Simulation summary

Q: What does LDA give for HgTe (F-43m) (+2% uniaxial strain along [111])?
A: The volume per atom is 33 Å^3/atom.
Experimentally, unstrained HgTe (F-43m) has a volume of 33.70 Å³/atom (diffraction).

Task: estimate the PET-OMat-S+D3(BJ) (machine-learned potential) result for ZrSn$_{2}$S$_{4}$Se$_{2}$ (Cm, No. 8) (ε$_{biax}$ = +1.5% in the (010) plane).
Answer: volume per atom 24 Å^3/atom

Q: What does SCAN+rVV10 give for HfNbF$_{6}$ (Fm$\bar{3}$m, No. 225) (remark: doubtful: a missing or small moment may come from starting with too little spin, or none)?
A: The volume per atom is 17 Å^3/atom.

Q: What does r²SCAN give for CsRbLi2S2 (P4mm)?
A: The volume per atom is 25 Å^3/atom.

Q: What does GGA-PBEsol give for B$_{2}$CS (I$\bar{4}$2d, No. 122)?
A: The volume per atom is 9 Å^3/atom.

Q: What does PET-OMat-S (machine-learned potential) give for TeSe$_{2}$ (Fdd2, No. 43) (remark: doubtful: it relaxed to a cell whose proportions differ from the given one's by over 8%)?
A: The volume per atom is 31 Å^3/atom.

Task: estimate the SevenNet-l3i5+D3(BJ) (machine-learned potential) result for BaCa$_{3}$Te$_{4}$ (P4/mmm, No. 123).
Answer: volume per atom 35 Å^3/atom

Task: estimate the LDA result for GeF4 (I-43m).
Answer: volume per atom 13 Å^3/atom
Experimentally, GeF4 (I-43m) has a volume of 16.50 Å³/atom (diffraction).

Task: estimate the GGA-PBEsol result for KAgTe (P6$_{3}$/mmc, No. 194).
Answer: volume per atom 31 Å^3/atom

Q: What does GGA-PBEsol give for rock-salt aluminium nitride (under an applied pressure of 20 GPa)?
A: The volume per atom is 8 Å^3/atom.
Experimentally, AlN (P63mc) at ambient pressure has a volume of 10.43 Å³/atom (diffraction).

Q: What does GGA-PBEsol give for CsRbH$_{2}$Br$_{4}$ (I422, No. 97)?
A: The volume per atom is 32 Å^3/atom.

Q: What does optB88-vdW give for delafossite ScCuO2 (R-3m) (+1% biaxial strain in the (11-20) plane)?
A: The volume per atom is 13 Å^3/atom.
When unstrained ScCuO2 (R-3m) is measured, the volume is 12.75 Å³/atom (diffraction).